Computed values

Ba2InO3Br (P4/nmm) was studied in MACE-MPA-0 (machine-learned potential), where its average volume per atom equals 21.3 A^3/atom.
Within GGA-PBEsol, Ba$_5$In (P4/mmm) (under uniaxial strain of +1% in the [100] direction) is found to have an average volume per atom of 51.4 A^3/atom.
Within r2SCAN+D3(BJ), C6H12AgN2O8 (P-1, no. 2) is found to have an average volume per atom of 9.1 A^3/atom.
Within r²SCAN, Ni$_2$Al$_3$ (I4/mmm) is found to have an average volume per atom of 12.4 A^3/atom.
Within GGA-PBEsol, NaBe2Zn2P3 (R3m) (R3m order with 67% unlike pairs) is found to have an average volume per atom of 16.3 A^3/atom.
Ca$_2$SnO$_4$ (I4/mmm) was studied in HSE06, where its average volume per atom equals 13.7 A^3/atom. Experiment gives Ca2SnO4 (Pbam) a volume of 13.02 Å³/atom (diffraction).
Within r2SCAN+D3(BJ), ZrTiSe$_2$S$_2$ (P2/m) ((100)-plane biaxial strain: +1.5%) is found to have an average volume per atom of 22.9 A^3/atom.
Within GGA-PBEsol, SmSF (P4/nmm) (pressurized to 4 GPa) is found to have an average volume per atom of 16.3 A^3/atom. As measured, SmSF (P4/nmm) at ambient pressure has a volume of 17.29 Å³/atom (diffraction).
Hf$_5$Ga$_6$ (Cmmm) was studied in GGA-PBEsol, where its average volume per atom equals 18.1 A^3/atom.
RhIn$_2$ (I4/mcm) was studied in MACE-MPA-0 (machine-learned potential), where its average volume per atom equals 20.7 A^3/atom.
C$_2$H$_7$NS (Cc) was studied in r2SCAN+rVV10, where its average volume per atom equals 9.3 A^3/atom. As measured, C2H7NS (Cc) has a volume of 9.54 Å³/atom (193 K, diffraction).
La$_2$GeBr$_2$ (P-3m1) was studied in LDA, where its average volume per atom equals 31.1 A^3/atom.
In$_2$B$_3$N$_5$ (I-4m2) (pressurized to 4 GPa) was studied in r²SCAN, where its average volume per atom equals 9.0 A^3/atom.
Mn$_3$Pt$_7$ (C2/m) (in the ferromagnetic phase) was studied in r²SCAN, where its average volume per atom equals 15.0 A^3/atom.
Within r²SCAN, TiRu$_6$Si$_5$ (Cmmm) (under uniaxial strain of -0.5% in the [010] direction) is found to have an average volume per atom of 12.6 A^3/atom.
Within GGA-PBEsol, MnFeGe$_2$ (P4/mmm) ((100)-plane biaxial strain: -2.25%) is found to have an average volume per atom of 11.7 A^3/atom.
Within TM, rock-salt SnTe (Fm-3m) (+0.5% uniaxial strain along [111]) is found to have an average volume per atom of 31.0 A^3/atom. Experiment gives unstrained SnTe (Fm-3m) a volume of 31.45 Å³/atom (diffraction).
WSeTe (C2/m) (C2/m order with 55% unlike pairs) was studied in rev-vdW-DF2, where its average volume per atom equals 23.2 A^3/atom.
TlHBr$_2$ (I4/mcm) was studied in GGA-PBEsol, where its average volume per atom equals 26.7 A^3/atom.
Sc5SiSe4S (C2/m) (-1% biaxial strain in the (001) plane) was studied in r²SCAN, where its average volume per atom equals 21.3 A^3/atom.
Ba$_3$FeSn$_2$O$_9$ (P-3m1) (pressurized to 2.5 GPa) was studied in MS1, where its average volume per atom equals 13.5 A^3/atom.
Within r²SCAN, Au$_3$AgIn$_3$Sb$_2$ (C222$_1$) is found to have an average volume per atom of 24.0 A^3/atom.
Mg2GeO4 (I-42d) was studied in GGA-PBEsol, where its average volume per atom equals 12.1 A^3/atom. In the lab, Mg2GeO4 (Fd-3m) shows a volume of 10.01 Å³/atom (diffraction).
Within r²SCAN, Hf2ZrNi4Si4 (Immm) (-1% uniaxial strain along [001]) is found to have an average volume per atom of 13.9 A^3/atom.
Within GGA-PBEsol, NiCo2Si2 (Pmma) is found to have an average volume per atom of 11.2 A^3/atom.
Ca$_2$ScNbO$_6$ (Fm-3m) was studied in LAK, where its average volume per atom equals 13.3 A^3/atom.
TlTaO3 (Fd-3m) was studied in r²SCAN, where its average volume per atom equals 15.2 A^3/atom.
NbNiSi$_3$ (Cmmm) (under uniaxial strain of -0.8% in the [001] direction) was studied in GGA-PBEsol, where its average volume per atom equals 14.0 A^3/atom.
Within PBEsol+D3(BJ), Xe (P6$_3$/mmc) (pressurized to 6 GPa) is found to have an average volume per atom of 35.9 A^3/atom.
Within EAM (force field), Ti2Pt3Ni3 (Pmmm) (+1% uniaxial strain along [010]) is found to have an average volume per atom of 13.8 A^3/atom.
Mg4CuGa (I422) was studied in mBEEF, where its average volume per atom equals 18.7 A^3/atom.
Within r²SCAN, CoTi$_2$S$_4$ (C2/m) (pressurized to 4 GPa) is found to have an average volume per atom of 15.0 A^3/atom.